## Sc6GeTe5 (C2/m)
HISS results
theoretical electronic band gap: 0.0 eV

## Mo4Nb5(0001) surface (P-3m1), film thickness 8.3 Å
HSE12 results
density of states N(E) averaged over approximately EF ± 0.2 eV: 0.597 states/eV per atom

## TmMnO3 (Pnma)
HSE results
largest local spin magnetic moment μ_spin: 3.385 μ_B
observed: ordered moment 3.75 μB (orthorhombic perovskite, for Mn, 2 K, neutron powder diffraction)

## Al6AsSb5 (C2), (100) surface, 12.9 Å film
mBEEF results
remark: doubtful: it includes the strain energy of another functional's geometry
surface energy: 0.7 J/m2

## Zr2Nb2B3 (C2/m)
r²SCAN results
theoretical density: 6.355 g/cm3
mean NN distance: 2.308 Å
lattice parameter a: 11.01 Å
b-axis length: 3.271 Å
c: 5.879 Å
β angle of the conventional unit cell: 98.32 degrees

## AlWNbTi(110) surface (P4mm), film thickness 11.5 Å
DFT-LDA results
work function φ: 4.8 eV

## GaZnAg (P3m1)
PET-OMat-S (machine-learned potential) results
lowest q = 0 optical phonon frequency ν_opt (minus sign if imaginary): 43.41 cm^-1

## Co3Ir3WNb (Amm2)
r²SCAN results
lattice parameter a: 4.314 Å
b-axis length: 5.408 Å
c: 9.216 Å

## CaAlSiO4F (C2/c)
PBE0 results
GH: 83.25 GPa
Young's modulus E in the Hill approximation: 207.7 GPa
Poisson's ratio (Voigt–Reuss–Hill average): 0.247
isotropic aggregate VP: 8.514 km/s
vt (polycrystal): 4.932 km/s
θD^el: 737.2 K

## Al5W (P6322), Al-site Ge (site 1 of 3), 1 in every 40 substituted
HSE results
remark: doubtful: it includes the strain energy of another functional's geometry
substitution energy E_sub: 1.0 eV

## Ba2MnWO6 (barium manganese tungstate) (I4/mmm), O-site F, 1 in every 18 substituted
PBEsol+DMFT results
remark: not the ground state
largest long-lived d-shell local moment in the paramagnetic state: 4.778 μ_B
instantaneous d-shell moment (maximum over sites): 4.801 μ_B

## Li2SiS3 (Cmc21)
GGA-PBEsol results
lattice parameter a: 11.58 Å
b-axis length: 6.745 Å
c: 5.910 Å
theoretical density: 1.987 g/cm3
mean NN distance: 2.205 Å
avg. NN distance (S): 2.115 Å
observed: a = 11.664, b = 6.735, c = 5.926 Å (300 K, powder X-ray diffraction, on the paper's own axes), density 1.97 g/cm³ (equilibrium orthorhombic, calculated from lattice parameters)

## KO3Br(11-20) surface (R3m), film thickness 11.9 Å
GGA-PBEsol results
theoretical lowest direct band-gap energy E_dir: 3.899 eV

## AuSc(110) surface (Pm-3m), film thickness 9.5 Å
r²SCAN results
density of states N(E) averaged over approximately EF ± 0.2 eV: 0.846 states/eV per atom

## HgZn3SeTe3 (P3m1), Bi substituting for Te (next to 1 Hg and 3 Zn), 1 in 12
DFT-LDA results
theoretical electronic gap between occupied and empty levels: 0.000 eV

## Co3Ir(11-20) surface (P-6m2), film thickness 3.9 Å
GGA-PBEsol results
mean NN distance: 2.361 Å
distance between the top and bottom atomic planes of the slab: 2.461 Å
minimum interatomic distance: 2.205 Å

## In2AlGa2As4Bi (C2221)
PET-OMat-S (machine-learned potential) results
GH: 27.60 GPa
Young's modulus E in the Hill approximation: 69.67 GPa
highest Γ-point phonon frequency of the simulation cell: 309.5 cm^-1
alloy formation enthalpy from the I-4m2 parent compounds In2Al3As4Bi and In2Ga3As4Bi: 7.611 meV per atom
Poisson's ratio (Voigt–Reuss–Hill average): 0.262
isotropic aggregate VP: 3.989 km/s

## SrTa2O6 (strontium metatantalate) (C2/m)
HSE results
minimum interatomic distance: 1.812 Å

## Co2LaP2(100) surface (P4/nmm), film thickness 4.0 Å
GGA-PBEsol results
density of states N(E) averaged over approximately EF ± 0.2 eV: 0.735 states/eV per atom
degree of spin polarisation around EF: -34.62 %
largest local spin magnetic moment μ_spin: 0.559 μ_B

## NiRuScSi2(100) surface (I-4m2), film thickness 7.7 Å
optPBE-vdW results
remark: doubtful: it includes the strain energy of another functional's geometry
surface energy: 2.1 J/m2

## SrTiP2O8 (C2/c)
revPBE0 results
theoretical largest spacing between adjacent energy levels near the Fermi level: 5.346 eV
theoretical electronic gap between occupied and empty levels: 5.346 eV
observed: SrTiP2O8 (phase not stated): optical gap 3.6 eV (UV absorption edge, UV-Vis absorption)

## ordered Cd0.8Hg0.2Se(11-20) surface (R3m), film thickness 6.5 Å
GGA-PBEsol results
theoretical lowest direct band-gap energy E_dir: 1.256 eV

## Zn2Hg2MgTe5(11-20) surface (R3m), film thickness 6.7 Å
HSE results
mean NN distance: 2.683 Å
distance between the top and bottom atomic planes of the slab: 5.090 Å
minimum interatomic distance: 2.596 Å

## Co3Ga4 (R-3m), (0001) surface, 6.4 Å film
DFT-LDA results
remark: doubtful: it includes the strain energy of another functional's geometry
surface energy: 1.7 J/m2

## ScYO2 (R-3m), neutral Sc monovacancy, relative to the pure elements, supercell of 28 atoms
r²SCAN+rVV10 results
defect formation energy: 2.9 eV

## Zn3Mg2S4Te (Cm)
HISS results
theoretical largest spacing between adjacent energy levels near the Fermi level: 1.506 eV
theoretical electronic gap between occupied and empty levels: 1.506 eV

## Al9Mn2Ba (P6/mmm)
GGA-PBEsol results
density of states N(E) averaged over approximately EF ± 0.4 eV: 0.495 states/eV per atom
degree of spin polarisation around EF: -23.42 %
GH: 49.94 GPa
Young's modulus E in the Hill approximation: 122.5 GPa
elastic modulus C11: 139.6 GPa
elastic modulus C12: 58.57 GPa

## Pt7CaBa2B2 (C2/m), neutral Pt self-interstitial, relative to the pure elements, supercell of 36 atoms
BEEF-vdW results
remark: doubtful: it includes the strain energy of another functional's geometry
defect formation energy: 4.2 eV

## Cu2As2O7 (C2/c), neutral O vacancy (site 3 of 4), 44-atom cell, from the pure elements
SevenNet-l3i5 (machine-learned potential) results
remark: not the ground state
defect formation energy: 1.3 eV

## BiZnSrH(11-20) surface (P3m1), film thickness 13.5 Å
GGA-PBEsol results
electron affinity (EA): 3.1 eV

## Sc2GaAlN4 (I-4), In substituting for Al, 1 in 4
optB86b-vdW results
theoretical largest spacing between adjacent energy levels near the Fermi level: 2.736 eV
theoretical electronic gap between occupied and empty levels: 2.736 eV

## CrMoWC3(11-20) surface (P3m1), film thickness 7.1 Å
r²SCAN+rVV10 results
density of states N(E) averaged over approximately EF ± 0.2 eV: 0.451 states/eV per atom